Simulation summary

HSE06@PBE predicts that magnesium lead oxide (MgPbO2) [P4mm] has a theoretical smallest direct gap of 3.236 eV.

r2SCAN+rVV10 gives ordered Hf0.25Ti0.75O2 [P2] (+2% uniaxial strain along [001]) a theoretical smallest direct gap of 3.048 eV.

r2SCAN+D3(BJ) predicts that ordered AlSe0.625S0.375 [P3m1] has a theoretical smallest direct gap of 2.740 eV.

In the lab, unstrained SiO2 (P42/mnm) shows an optical gap of 8.75 eV (single crystal, 290 K, optical absorption threshold). PBE0@PBE predicts that beta-quartz SiO2 (-1.2% biaxial strain in the (0001) plane) has a theoretical smallest direct gap of 8.290 eV.

PBE0@PBE gives In2GaAl3N6 [Cm] a theoretical smallest direct gap of 3.202 eV.

GW (G0W0 from PBEsol) predicts that Al4Te2SeS [P3m1] (-3% biaxial strain in the (0001) plane) has a theoretical smallest direct gap of 2.218 eV.

DFT-PBEsol gives defect chalcopyrite Ga2CdTe4 a theoretical smallest direct gap of 1.126 eV.

DFT-PBE predicts that BVO4 [I-4] (at 4 GPa) has a theoretical smallest direct gap of 2.938 eV.